Calculated properties

With HSE06, we obtain for RbC2O4F (space group No. 127) a theoretical smallest direct gap of 5.98 eV.

Calculations on Li5CuO3 (space group No. 10) with r2SCANh yield a theoretical smallest direct gap of 3.15 eV, a ρ of 2.78 g/cm^3 and a decomposition energy (negative if stable) of 75 meV/atom.

With r2SCAN+U+rVV10, we obtain for CaMn2O4 (space group No. 40) a theoretical smallest direct gap of 1.59 eV.

Calculations on SrTiTeO6 (space group P312) with r2SCANh yield a theoretical smallest direct gap of 4.25 eV, a ρ of 4.80 g/cm^3 and a decomposition energy (negative if stable) of -40 meV/atom.

Calculations on Na2CrMoO4 (space group No. 10) with r2SCAN+U yield a theoretical smallest direct gap of 2.88 eV.

With r2SCAN+D3, we obtain for NbON (space group No. 59) a theoretical smallest direct gap of 1.36 eV. Experiment gives NbON (P21/c) an optical gap of 2.1 eV (at an unstated temperature, on a film).

With HSE06, we obtain for K4ZnBi2 (space group No. 20) a theoretical smallest direct gap of 0.98 eV.

Calculations on MgZrN2 (space group I41/amd) with HSE06 yield a theoretical smallest direct gap of 1.59 eV.